DFT results

| Compound | Symmetry | System | experimental value | Functional | Remark | Result |
|---|---|---|---|---|---|---|
| ordered Ga0.8Al0.2P0.8As0.2 | Imm2 | (001) plane strained biaxially by +0.8% | - | PET-OMat-S (machine-learned potential) | - | volume per atom 21.6 Å3/atom |
| Sc6GaN7 | R-3m | - | - | PET-OMAD-S (machine-learned potential) | - | lowest zone-centre optic mode frequency (negative when imaginary) 83.92 cm^-1 |
| BiSSbTe2 | R3m | - | - | GW (G0W0@PBE) | - | calculated minimum direct band gap 0.712 eV |
| 4H-Au | - | ε_[0001] = -0.75%, uniaxial | - | PBEsol | doubtful: the k-mesh, or the interpolation on it, may be too coarse | near-Fermi-level density of states (DOS, window half-width ≈ 0.2 eV) 0.296 states/eV per atom |
| CHf3Mo3N5 | P2/m | in the unit cell of Hf3Zr3CN5 | - | PBEsol | - | mean NN distance 2.179 Å; mean distance between the molybdenum site and the 6 closest atoms 2.288 Å |
| LiIn3 | P63/mmc | - | - | optB86b-vdW | doubtful | near-Fermi-level density of states (DOS, window half-width ≈ 0.2 eV) 0.360 states/eV per atom |
| SnGe2Si3N8 | C2 | -2.4% biaxial strain in the (001) plane | - | r2SCAN | - | volume per atom 10.6 Å3/atom |
| WS2 | - | sheet, +1.6% uniaxial strain in its plane, at right angles to a shortest lattice vector | - | GFN1-xTB (tight binding) | without LO-TO splitting | highest optical phonon frequency at Γ 446 cm^-1 |
| LaSn3 | Pm-3m | in the unit cell of LaPb3 | - | PBE | without LO-TO splitting | highest optical phonon frequency at Γ 112 cm^-1 |
| 1T-NbTe2 | P-3m1 | - | - | PET-OMAD-S (machine-learned potential) | doubtful: it includes the strain energy of another functional's geometry | enthalpy of formation -0.43 eV atom⁻¹ |
| B2 AgSc | Pm-3m | - | volume 19.86 Å³/atom (diffraction) | r2SCAN | - | volume per atom 20.0 Å3/atom |
| AlCaCuLi | F-43m | - | - | PBE | - | near-Fermi-level density of states (DOS, window half-width ≈ 0.2 eV) 0.617 states/eV per atom; average Fermi velocity 4.209 10⁵ m/s |
| ordered Mg0.25Cd0.75S0.5Se0.5 | Cm | (001) plane strained biaxially by -2% | - | PBEsol | - | longest S–neighbour distance in the first coordination sphere 2.558 Å; ε_⊥ (normal to the (001) plane) 2.563 % |
| Au3Sn | Fm-3m | - | - | LDA | - | calculated energy gap 0.00 eV |
| AsGa2InP2 | Imm2 | ε_[100] = -2.4%, uniaxial | - | PBE0@PBE | - | calculated minimum direct band gap 2.077 eV |
| MoN2Ti | P-6m2 | pressurized to 9 GPa | - | PET-OMat-S (machine-learned potential) | - | volume per atom 9.7 Å3/atom |
| L10 NiPt | P4/mmm | pressurized to 8 GPa | - | WC | - | near-Fermi-level density of states (DOS, window half-width ≈ 0.2 eV) 1.863 states/eV per atom |
| Li3VO4 | Pmn21 | +0.8% uniaxial strain along [010] | Li3VO4 (Pmn21): a = 6.336, b = 5.456, c = 4.96 Å (powder X-ray diffraction, on the paper's own axes) | PBE | - | unit-cell edge length a 6.333 Å; unit cell dimension b 5.517 Å; c-axis lattice parameter 4.992 Å; ρ 2.585 g cm⁻³; mean NN distance 1.822 Å; shortest bond length from V to its first coordination sphere 1.725 Å |
| beta-cristobalite O2Si | I-42d | (001) plane strained biaxially by +0.5% | unstrained O2Si (P3121): volume 12.62 Å³/atom (diffraction) | PW91 | - | volume per atom 15.7 Å3/atom |
| ordered Cd0.75Zn0.25Te | Cm | (001) plane strained biaxially by +3% | - | r2SCAN | - | electron band mass 0.09 mₑ |
| SnSiO4 | P63 | - | - | PBE | - | volume per atom 19.2 Å3/atom |
| zincblende Si0.5Ge0.5 | - | - | - | PET-OMat-S (machine-learned potential) | - | Hill shear modulus 53.24 GPa; E_Hill 128.3 GPa; single-crystal elastic constant C11 125.0 GPa; single-crystal elastic constant C12 46.10 GPa; single-crystal elastic constant C44 65.08 GPa; Poisson's ratio (Voigt–Reuss–Hill average) 0.205 |
| ordered Mo0.75W0.25S2 | Pmm2 | (010) plane strained biaxially by +1.6%, remaining dimensions unchanged | - | HSE06@PBE | - | calculated minimum direct band gap 1.974 eV |
| Fe4Ni | Fmmm | - | - | PBEsol | - | near-Fermi-level density of states (DOS, window half-width ≈ 0.2 eV) 1.087 states/eV per atom; spin polarization near E_F 10.69 %; max. atomic spin moment m_s 2.319 μB |